{"compound": "Hf2ReCo3", "space_group": "P63/mmc", "method": "DFT-r2SCAN", "enthalpy of formation [eV per atom]": -0.29}
{"compound": "(111) Al surface", "method": "DFT-r2SCAN", "surface energy [J m-2]": 0.94, "measured": "Al (Fm-3m): mean surface energy = 1.14 J/m² (in ultra high vacuum or helium)"}
{"compound": "PdGa2", "space_group": "Fm-3m", "system": "(331) surface", "method": "DFT-r2SCAN", "surface energy [J m-2]": 1.03}
{"compound": "Ba3Sn2", "space_group": "P4/mbm", "method": "DFT-r2SCAN", "remark": "the magnetic order is undecided", "net magnetic moment μ [Bohr magnetons per atom]": 0.09}
{"compound": "Ba3CrO6", "space_group": "C2/m", "method": "DFT-HSE06", "theoretical smallest direct band-gap energy Eg,dir [eV]": 1.99, "density ρ [g/cm³]": 5.89, "decomposition energy (negative if stable) [meV atom⁻¹]": 276}
{"compound": "NaSbP2S6", "space_group": "P21", "method": "derived from diffusion Monte Carlo on cohesion (with LDA's fixed nodes) and from the RPA on formation and cohesion (on r²SCAN's orbitals)", "RPA underbinding in the cohesive energy [eV per atom]": 0.13}
{"compound": "cubic elpasolite Br6Cs2LaLi", "method": "r²SCAN+rVV10", "net magnetic moment μ [Bohr magnetons per atom]": 0.00}
{"compound": "(11-2) CF4 surface", "space_group": "C2/c", "method": "r²SCAN+rVV10", "surface energy [J m-2]": 0.10}
{"compound": "Cu2NiO5Si", "space_group": "C2/m", "method": "r²SCAN+U", "theoretical smallest direct band-gap energy Eg,dir [eV]": 1.99}
{"compound": "Cu2S3SiTeZn", "space_group": "P1", "method": "DFT-HSE06", "theoretical smallest direct band-gap energy Eg,dir [eV]": 2.32, "theoretical band gap with SOC [eV]": 2.26}
{"compound": "Cr3Pt3Ti2", "space_group": "Pmmm", "method": "DFT-r2SCAN", "density ρ [g/cm³]": 11.73, "decomposition energy (negative if stable) [meV atom⁻¹]": 46, "cohesive energy Ec [eV per atom]": 5.20, "electronic density of states at the Fermi level N(EF) [per eV per atom]": 0.40}
{"compound": "AgGaMgTe3", "space_group": "Cm", "method": "G0W0 from r²SCAN (with r²SCAN's spin-orbit coupling added)", "theoretical direct QP gap (G₀W₀+SOC) [eV]": 1.19, "smallest vertical gap minus band gap by single-shot GW including spin-orbit effects [eV]": 0.00}
{"compound": "Rb2S5", "space_group": "P212121", "method": "DFT-r2SCAN", "B0 [GPa]": 12}
{"compound": "C3Hf4", "space_group": "R-3m", "method": "DFT-r2SCAN", "density ρ [g/cm³]": 12.51, "decomposition energy (negative if stable) [meV atom⁻¹]": 36, "cohesive energy Ec [eV per atom]": 7.85, "electronic density of states at the Fermi level N(EF) [per eV per atom]": 0.37}
{"compound": "C3Cr2Ta2", "space_group": "R-3m", "system": "NM calculation", "method": "DFT-r2SCAN", "V/N [A^3/atom]": 10.7}
{"compound": "(112) Be3Co surface", "space_group": "I4/mmm", "method": "DFT-r2SCAN", "surface energy [J m-2]": 2.57}
{"compound": "O5SiV2", "space_group": "P-1", "method": "DFT-HSE06", "enthalpy of formation [eV per atom]": -2.83}
{"compound": "O9Ru3Sr", "space_group": "P21/m", "system": "double counting: following, kelvin: 600", "method": "r²SCAN+DMFT at 600 K", "minimum of the magnetic-ion character at the VBM and at the CBM (DMFT, 0 if gapless or if the gap is set by a wide band) [%]": 0.00}
{"compound": "Te5Y2", "space_group": "Cmcm", "method": "DFT-r2SCAN", "net magnetic moment μ [Bohr magnetons per atom]": 0.00}
{"compound": "Ge3Mg2O8", "space_group": "C2/m", "method": "a learned potential, at 300 K with vibrations, on a structure that the potential relaxed and DFT didn't", "mean atomic volume at T = 300 K from a machine-learned force field with lattice vibrations [A^3/atom]": 10.27}
{"compound": "CaO6Sr2Te", "space_group": "P21/c", "method": "DFT-r2SCAN", "V/N [A^3/atom]": 13.9, "measured": "volume = 13.91 Å³/atom (diffraction)"}
{"compound": "B2 BrK", "method": "DFT-r2SCAN", "density ρ [g/cm³]": 3.14, "decomposition energy (negative if stable) [meV atom⁻¹]": 52, "cohesive energy Ec [eV per atom]": 3.03, "measured": "BrK (NaCl type, Fm-3m): density = 2.75 g/cm³ (293 K, X-ray), cohesive energy = 3.08 eV per atom"}
{"compound": "hP12-B2W", "space_group": "P63/mmc", "method": "DFT-r2SCAN", "shear modulus G [GPa]": 239, "Young's modulus (Y) [GPa]": 580}
{"compound": "ZrTiCo2", "space_group": "Fm-3m", "method": "DFT-r2SCAN", "V/N [A^3/atom]": 15.0}
{"compound": "NiO", "space_group": "Fm-3m", "method": "r²SCAN+U", "net magnetic moment μ [Bohr magnetons per atom]": 0.00}
{"compound": "Cr3GaMg2S8", "space_group": "R-3m", "method": "DFT-r2SCAN", "density ρ [g/cm³]": 3.31, "decomposition energy (negative if stable) [meV atom⁻¹]": 28, "cohesive energy Ec [eV per atom]": 4.06}
{"compound": "Al5NbTi2", "space_group": "P4/mbm", "method": "DFT-r2SCAN", "V/N [A^3/atom]": 16.0}
{"compound": "rhombohedral SbI3", "space_group": "R-3", "method": "r²SCAN+rVV10", "V/N [A^3/atom]": 41.2, "measured": "volume = 42.20 Å³/atom (diffraction)"}
{"compound": "Co2VGa", "space_group": "Fm-3m", "method": "DFT-r2SCAN", "density ρ [g/cm³]": 8.47, "decomposition energy (negative if stable) [meV atom⁻¹]": -101, "cohesive energy Ec [eV per atom]": 4.56, "electronic density of states at the Fermi level N(EF) [per eV per atom]": 0.28}
{"compound": "Sc4TiCo5", "space_group": "P4/mmm", "method": "DFT-r2SCAN", "enthalpy of formation [eV per atom]": -0.32}
{"compound": "Cu4MnPd3", "space_group": "Immm", "method": "DFT-r2SCAN", "largest local moment [μ_B]": 4.12, "saturation magnetic polarisation Js [T]": 0.00, "absolute DOS spin polarization at EF [%]": 0.00, "energy change from FM to the most stable non-FM ordering [meV per magnetic atom]": -17}
{"compound": "CaH4As2O8", "space_group": "P-1", "system": "(010) surface", "method": "DFT-r2SCAN", "ionization potential [eV]": 7.66}